Computed values

Q: What does LDA (VWN) give for tetragonal ordered Zn0.5Cd0.5Se (P4/mmm, No. 123)?
A: The theoretical E_gap is 0.00 eV.
Experimentally, Zn0.5Cd0.5Se (alloy, F-43m) has a band gap of 2.1 eV (experimental value quoted from Adachi's 2009 compilation).

Task: estimate the DFT-LDA result for tetragonal Ba2SrRuSe6 (I4/m, No. 87).
Answer: theoretical E_gap 0.00 eV

Task: estimate the evGW@r²SCAN result for monoclinic ScInAl2N4 (C2/m, No. 12) (+0.8% biaxial strain in the (100) plane).
Answer: theoretical E_gap 3.70 eV

Q: What does HSE give for monoclinic SrPbCdO2ICl (Cm, No. 8) (on the lattice of CaPbCdO2ICl)?
A: The theoretical E_gap is 3.89 eV.

Task: estimate the HISS+SOC result for trigonal WSSe (P3m1, No. 156).
Answer: theoretical E_gap 1.17 eV
In the lab, WSSe (P3m1) shows an optical gap of 1.84 eV (film, 1 layer, photoluminescence band centre).

Q: What does HSE give for trigonal Mg3P2 (P-3m1, No. 164)?
A: The theoretical E_gap is 1.86 eV.
As measured, Mg3P2 (Ia-3) has a band gap of 1.6 eV (approximate value).

Q: What does rev-vdW-DF2 give for trigonal Ti2Mo2SSe7 (P3m1, No. 156)?
A: The theoretical E_gap is 0.00 eV.

Q: What does HSE give for hexagonal ordered Si0.5Ge0.5 (P63mc, No. 186)?
A: The theoretical E_gap is 1.06 eV.
Measurements on Si0.5Ge0.5 (alloy, amorphous) find an optical gap of 1.43 eV (film, hydrogenated a-Si,Ge:H, about 50 at.% Ge, magnetron sputtered, Tauc plot).